DFT results

Compound & Symmetry & System & Method & Result & experiment \\
\hline
PbGeO2 & Pnma & - & rev-vdW-DF2 & calculated bandgap energy 1.76 eV & - \\
PbGe & P6_3mc, no. 186 & (11-20) biaxial strain, ε∥ = +1.5%, ε⊥ = 0 & DFT (PBEsol) & mean density of states in a window of roughly ±0.2 eV centred on EF 0.191 states/eV per atom; average band velocity magnitude at EF 4.795 10⁵ m/s; energy difference ΔE with respect to the unstrained lattice 4.328 meV atom⁻¹; mean in-plane stress (negative in compression) 1.411 GPa & - \\
cubic SrSnO3 & Pm-3m & - & AM05 & V/N 13.5 A^3/atom & SrSnO3 (Pnma): volume 13.07 Å³/atom (diffraction) \\
TiSn2S2Se4 & P3m1 & -2% uniaxial strain along [11-20] & PBE+D3(BJ) & a-axis length 3.668 Å; c-axis lattice parameter 17.83 Å; mass density 5.384 g/cc; average nearest-neighbor distance 2.606 Å; shortest S–neighbor distance in the first coordination shell 2.569 Å; longest S bond length in the first coordination shell 2.595 Å & - \\
ordered AlP0.5As0.5 & P-4m2, no. 115 & [100]–[001] shear strain: +5.4% & DFT (PBEsol) & energy difference ΔE with respect to the unstrained lattice 10.81 meV atom⁻¹; σ_shear 2.955 GPa & - \\
hexagonal MoTe2 & - & at a pressure of 1.5 GPa & LDA (VWN) & orientationally averaged effective hole mass (harmonic average) 1.444 m_e & - \\
NbVO5 & Cm & +1.5% biaxial strain in the (001) plane & DFT (PBEsol) & a-axis length 12.46 Å; lattice constant b 3.755 Å; c-axis lattice parameter 3.945 Å; mass density 4.027 g/cc; average nearest-neighbor distance 1.775 Å; longest O bond length in the first coordination shell 2.149 Å & - \\
SnZr3O8 & R-3, no. 148 & - & TPSS & orientationally averaged effective hole mass (harmonic average) 3.178 m_e & - \\
In2Sc2YN5 & Imm2, no. 44 & - & DFT (r2SCAN) & elastic Debye temperature θD 611.3 K & - \\
TiIn2MnO6 & P-6m2, no. 187 & -1% axial strain in the [11-20] direction & revPBE & magnetization M 0.39 μB per atom & - \\
Al2BiLaO6 & P-3m1, no. 164 & - & DFT (r2SCAN) & V/N 13.2 A^3/atom & - \\
ordered Mg0.25Cd0.5Zn0.25S & P3m1, no. 156 & -0.8% axial strain in the [11-20] direction & mBJ & orientationally averaged effective hole mass (harmonic average) 0.798 m_e & - \\